SCAN run on stannite-type Cu2ZnGeSe4, (001)-plane biaxial strain: +3% finished: calculated energy band gap = 0.00 eV; vs measured: unstrained Cu2ZnGeSe4 (phase not stated): band gap = 1.63 eV (direct)
r2SCAN0 run on ferroelectric LiTaO3 finished: calculated energy band gap = 6.37 eV; vs measured: band gap = 4.71 eV (UV absorption edge)
PBE run on orthorhombic ordered PtGe0.5Si0.5 (space group Pmn2_1), (010)-plane biaxial strain: -0.75% finished: calculated energy band gap = 0.00 eV
HSE06@PBE run on tetragonal Sr2InTaO6 (space group I4/m), lattice parameters set to Sr2GaTaO6 values finished: calculated energy band gap = 6.59 eV; vs measured: unstrained Sr2InTaO6 (P21/c): band gap = 3.84 eV (powder, diffuse reflectance)
HSE06@PBE run on monoclinic ordered Hf0.5Zr0.5Se2 (space group C2/m) (remark: doubtful: the step to a band edge, which was taken from another method's bands, may not hold here) finished: calculated energy band gap = 0.90 eV
PBEsol run on Mn3Fe5 (space group Cmm2), at 12 GPa finished: calculated energy band gap = 0.00 eV
SCAN run on rhombohedral CaCN2 (space group R-3m), uniaxial [11-20] strain of -1.2% finished: calculated energy band gap = 3.91 eV
HSE06@PBE run on BaCa2F6 (space group P-3m1), P3m1 order with 17% unlike pairs finished: calculated energy band gap = 8.85 eV
HSE06@PBE run on trigonal MoSeTe (space group P3m1), (0001)-plane biaxial strain: +0.75% (remark: doubtful: the step to a band edge, which was taken from another method's bands, may not hold here) finished: calculated energy band gap = 0.64 eV
SCAN run on CsBiMo2O8 (space group P-3m1) finished: calculated energy band gap = 3.83 eV
PBE run on rhombohedral BiCu3S3 (space group R-3) finished: calculated energy band gap = 0.66 eV; vs measured: BiCu3S3 (P212121): band gap = 1.2 eV (indirect, approximate, optical absorption)
BLYP run on tetragonal ordered Sr0.5Ca0.5WO4 (space group I-4), at 15 gigapascals finished: calculated energy band gap = 4.20 eV
rSCAN run on monoclinic TaNbO5 (space group Cm) finished: calculated energy band gap = 2.50 eV
GW (G0W0@PBE) run on cubic CsO4Cl (space group F-43m), +3.6% biaxial strain in the (111) plane finished: calculated energy band gap = 8.43 eV
rev-vdW-DF2 run on Hf2TiSe4Te2 (space group P3m1), on the lattice of Hf2ZrSe4Te2 finished: calculated energy band gap = 0.00 eV
HSE06@PBE run on trigonal ordered In0.75Ga0.25S (space group P3m1) finished: calculated energy band gap = 1.57 eV
PBE0 run on rhombohedral ordered Sn1.5Ge1.5N4 (space group R3) finished: calculated energy band gap = 2.68 eV
HSE06 run on rhombohedral Al4C3, (0001)-plane biaxial strain: -1.5% finished: calculated energy band gap = 2.14 eV; vs measured: unstrained Al4C3 (R-3m): band gap = 3.0 eV (approximate value)
LDA run on trigonal LaYSc2O6 (space group P-3m1), (10-10) plane strained biaxially by +3%, remaining dimensions unchanged finished: calculated energy band gap = 2.96 eV
r2SCAN+rVV10 run on tetragonal PrNi2Sb2 (space group I4/mmm) (remark: not the ground state) finished: calculated energy band gap = 0.00 eV
PBEsol run on rhombohedral LiNbS3 (space group R3c), at 16 gigapascals finished: calculated energy band gap = 0.00 eV
HSE06@PBE run on 2H-AlP finished: calculated energy band gap = 2.67 eV; vs measured: AlP (cubic, F-43m): band gap = 2.4 eV (298 K)
HSE06@PBE run on orthorhombic CsPbBr3 finished: calculated energy band gap = 3.62 eV
PBE run on tetragonal PbTiO3 finished: calculated energy band gap = 1.92 eV
HSE06@PBE run on AlNbAs2Br2, sheet finished: calculated energy band gap = 1.06 eV
r2SCAN run on trigonal Ga5AlSb6 (space group P3m1), (11-20) plane strained biaxially by +1.5%, remaining dimensions unchanged finished: calculated energy band gap = 0.24 eV
HSE06@PBE run on tetragonal Sn3ZnO4 (space group P4mm) finished: calculated energy band gap = 1.56 eV
HSE06 run on trigonal ordered Sc0.5Al0.5N (space group P3m1), (0001)-plane biaxial strain: +3% finished: calculated energy band gap = 3.87 eV
PBE0@PBE run on ordered GaTe0.5Se0.5, sheet finished: calculated energy band gap = 2.64 eV
HSE06@PBE run on In2Ga2SSe3 (space group P3m1), at 2 GPa finished: calculated energy band gap = 1.30 eV
HSEsol run on tetragonal ordered In0.5Ga0.5BN2 (space group P-42m) finished: calculated energy band gap = 3.04 eV
HSE06 run on CaNa2ZrS4 (space group Pc), on the lattice of CaCu2ZrS4 finished: calculated energy band gap = 2.28 eV